DFT results

According to PET-MAD-S 1.6 (machine-learned potential), ordered Sn₀.₂₅Si₀.₇₅ (P3m1) has an elastic stiffness constant C44 of 33.76 GPa, a Hill-averaged Poisson ratio of 0.260, a Vickers hardness (empirical model) of 6.165 GPa, a longitudinal wave velocity of the polycrystalline aggregate of 5.935 km/s, an isotropic aggregate V_S of 3.379 km/s and a Debye characteristic temperature from elastic data of 390.1 K. According to EAM (force field), B33 ZrCu has an energy per atom referenced to the Cm structure of 0.00 meV per atom. At the MACE-MPA-0 (machine-learned potential) level, Nb₂YLaO₈ (C2) shows a lowest optical-branch frequency at the BZ center (negative for an imaginary mode) of 111.3 cm^-1. According to r2SCAN, ZnTaScAs (Pmmn) has an electronic density of states near the Fermi level (within about 0.2 eV) of 0.419 states/eV per atom. At the PBE+D3(BJ) level, ordered GaTe₀.₅Se₀.₅ (P3m1) (-1.6% (0001) biaxial strain) shows an atomic volume of 26.6 Å³/atom. According to AM05, SrNi2Ge2 (I4/mmm) (at 9 GPa) has an electronic density of states near the Fermi level (within about 0.2 eV) of 0.655 states/eV per atom. According to r2SCAN, Lu2Si2O7 (C2/m) has an atomic volume of 12.5 Å³/atom. In the lab, it shows a volume of 12.51 Å³/atom (293 K, diffraction). According to PBEsol, ordered In₀.₄Ga₀.₆N (R3m) (-3.6% biaxial (0001) strain at constant perpendicular cell length) has a strain energy per atom of 43.45 meV per atom and a direction-averaged in-plane stress σ_ip (positive for tension) of -15.84 GPa. At the PET-OMAD-S (machine-learned potential) level, WSi3O8 (C2) (+2% uniaxial strain along [001]) shows an atomic volume of 16.5 Å³/atom. According to PBE, spinel iron thiochromite (under 5 GPa pressure) has a unit cell dimension a of 9.724 Å, a calculated density of 4.162 g/cm3, an average nearest-neighbour interatomic distance of 2.264 Å, a shortest bond length from S to its first coordination sphere of 2.224 Å, a longest center-to-vertex distance in the S coordination polyhedron of 2.364 Å and a relative volume variation of -5.322 %. Measurements on FeCr2S4 (daubreeite, spinel type, Fd-3m) at ambient pressure find a = 9.966 Å (298 K, X-ray diffraction). Measurements on FeCr2S4 (daubréelite, Fd-3m) at ambient pressure find a density of 3.842 g/cm³ (X-ray). At the PET-OMAD-S (machine-learned potential) level, Zn₂MgTe₃ (Imm2) (+2% (001) biaxial strain) shows an atomic volume of 30.2 Å³/atom. According to PBEsol, ordered Hf₀.₅Ti₀.₅Si₀.₅Ge₀.₅O₄ (I4̄m2) (lattice parameters set to HfZrSiGeO₈ values) (remark: doubtful) has an effective mass of electrons of 3.34 m_e. According to PBE, TaGeSi (I4mm) has an atomic volume of 15.6 Å³/atom. According to HSE06@PBE, a 2D slab of BiSb₃Te₆ has a valence band maximum below the vacuum level of 5.32 eV. According to PBEsol, TiCrCN (Cm) (+2.4% (001) biaxial strain) has an atomic volume of 9.3 Å³/atom. According to PBE, tetragonal strontium magnesium tungstate (-1.2% (001) biaxial strain) has a strain energy per atom of 2.826 meV per atom and a direction-averaged in-plane stress σ_ip (positive for tension) of -2.777 GPa. According to PBEsol, lutetium stannate (C2/m) has a calculated density of 6.838 g/cm3, an average nearest-neighbour interatomic distance of 1.995 Å, a unit cell dimension a of 6.738 Å, a cell parameter along the b axis of 9.488 Å, a lattice parameter c of 5.419 Å and a conventional unit cell angle β of 101.4 degrees. At the PBEsol level, monoclinic disodium carbonate (+1.5% biaxial (001) strain at constant perpendicular cell length) (remark: doubtful) shows a directionally averaged hole effective mass (harmonic mean) of 3.106 m_e. According to PBE, Mg2CdZnO4 (P4mm) has a unit cell dimension a of 3.129 Å, a lattice parameter c of 9.014 Å, a calculated density of 5.463 g/cm3 and an average nearest-neighbour interatomic distance of 2.106 Å. At the r2SCAN level, 2H-niobium(IV) selenide (P6₃/mmc) (+1% (0001) biaxial strain) shows an electronic density of states near the Fermi level (within about 0.2 eV) of 0.909 states/eV per atom. According to rev-vdW-DF2, NiBNP (P6̄m2) (+2.4% biaxial (0001) strain at constant perpendicular cell length) (remark: doubtful) has an average Fermi velocity of 2.747 10⁵ m/s. At the PBE+D3(BJ) level, SnCsClI₂ (P4/mmm) (under 4 GPa pressure) shows an atomic volume of 37.1 Å³/atom. According to PBEsol, Au₂Sr₃ (R3̄) has an atomic volume of 31.8 Å³/atom. Experiment gives it a volume of 32.59 Å³/atom (diffraction). According to PBEsol, ordered CdS₀.₅Se₀.₅ (P4̄m2) has a lowest optical-branch frequency at the BZ center (negative for an imaginary mode) of 46.56 cm^-1.